| Compound | Symmetry | System | Theory | Remark | Result | measured |
|---|---|---|---|---|---|---|
| FeMnCdPb | P4mm | - | WC | - | density of states within about 0.2 eV of the Fermi energy 0.873 states/eV per atom; avg. Fermi velocity vF 2.659 10⁵ m/s; spin polarization near the Fermi level -61.67 %; maximum local spin moment 3.560 μB | - |
| DyCo4B4 | P4_2/nmc | - | DFT (PBE) | 4f levels left out | calculated E_CBM − E_VBM over the mesh k-points only (may exceed the true Eg, taken as 0 if below 0.1 eV) 0.00 eV | - |
| GaBi | F-43m | on the lattice of GaSb | r2SCAN meta-GGA | - | ⟨dNN⟩ 2.656 Å; Bi-site bond length averaged over the 4 nearest neighbours 2.656 Å | - |
| cadmium chloride (CdCl2) | R-3m | biaxially strained by +1% in the (0001) plane | r2SCAN+D3(BJ)-ATM | without LO-TO splitting | maximum zone-center phonon frequency (no LO-TO splitting) 227 1/cm | - |
| ordered BaHf0.5Zr0.5O3 | P4/mmm | - | LAK | doubtful | directional harmonic mean hole mass ⟨1/mh*⟩⁻¹ 1.283 m0 | - |
| Ag2O | P-3m1 | on the lattice of Ti2O | RPBE | - | calculated Eg 0.00 eV | unstrained Ag2O (Pn-3m): band gap = 1.2 eV |
| eta-AuSn4 | Ccce | - | revTPSS | - | V/N 24.8 A^3/atom | AuSn4 (Aea2): volume = 24.84 Å³/atom (diffraction) |
| titanium nitride (TiN) | Fm-3m | same cell size and shape as HfN | DFT (PBE) | without LO-TO splitting | maximum zone-center phonon frequency (no LO-TO splitting) 292 1/cm | - |
| HfSnO4 | Cmmm | - | DFT (PBEsol) | - | unit-cell edge length a 6.785 Å; unit-cell parameter b 6.835 Å; c lattice constant 3.199 Å; mass density 8.085 g/cm³; ⟨dNN⟩ 2.072 Å; minimum first-shell distance around Hf 2.078 Å | - |
| beta′-molybdenum(VI) oxide | P2_1/c | biaxially strained by -0.5% in the (001) plane | r2SCAN meta-GGA | - | strain energy 0.237 meV/atom; mean biaxial stress (tension positive) -0.563 GPa | - |
| GeSc2SeTe3 | - | sheet | DFT (PBE) | doubtful | WF 4.83 eV | - |
| Sr2HfSnO6 | I4/m | -2% uniaxial strain along [110] | vdW-DF | doubtful: the cells may be in different spin or electronic states, so their differences needn't come from the stated change | electron effective mass 0.49 m0 | - |
| FeCoB2 | Pmc2_1 | - | DFT (PBE) | - | density of states within about 0.2 eV of the Fermi energy 0.546 states/eV per atom; spin polarization near the Fermi level -60.68 %; maximum local spin moment 1.140 μB | - |
| NiWO4 | P2/c | - | r2SCAN meta-GGA | - | electron effective mass 1.02 m0 | - |
| MgGePBi | R3m | - | PBE+SOC | - | avg. Fermi velocity vF 6.817 10⁵ m/s | - |
| TiIrO4 | Cmmm | - | MACE-MPA-0 (machine-learned potential) | - | V/N 11.1 A^3/atom | - |
| CsO3Cl | Pnma | - | MACE-MPA-0 (machine-learned potential) | - | heat of formation -0.94 eV/atom | CsO3Cl (R3m): formation enthalpy = -395.8 kJ/mol (single crystal, 298 K) |
| Pb2GaNbO6 | P4/mmm | - | vdW-DF-cx | doubtful: it includes the strain energy of another functional's geometry | heat of formation -2.03 eV/atom | - |
| CuAu-ordered copper indium diselenide | - | biaxially strained by +1% in the (001) plane | r2SCAN meta-GGA | without LO-TO splitting | maximum zone-center phonon frequency (no LO-TO splitting) 204 1/cm | unstrained CuInSe2 (I-42d): highest zone-centre phonon = 212 cm⁻¹ (unpolarised far-infrared reflectivity) |
| HfZrTiS6 | - | sheet | DFT (PBEsol) | - | electron affinity χ 5.54 eV | - |
| Sr2ZrNbO6 | P4/mmm | - | r2SCAN meta-GGA | - | unit-cell edge length a 4.094 Å; c lattice constant 8.196 Å; mass density 5.504 g/cm³; ⟨dNN⟩ 2.201 Å | - |
| Si2GeO6 | C222 | biaxially strained by -1.2% in the (100) plane | rigid-ion Morse (force field) | - | V/N 14.7 A^3/atom | - |
| paraelectric SbSI | Pnma | -1.2% uniaxial strain along [010] | HSE06@PBE | - | calculated minimum direct energy gap 2.432 eV | unstrained SbSI (paraelectric, Pnma): smallest direct gap = 1.88 eV (along c, 298 K, E parallel to c, absorption edge) |
| FeCoB | Ima2 | biaxially strained by -0.75% in the (001) plane | DFT-LDA | - | unit-cell edge length a 4.077 Å; unit-cell parameter b 4.884 Å; c lattice constant 4.951 Å; mass density 8.460 g/cm³; ⟨dNN⟩ 2.078 Å; minimum first-shell distance around Co 2.092 Å | - |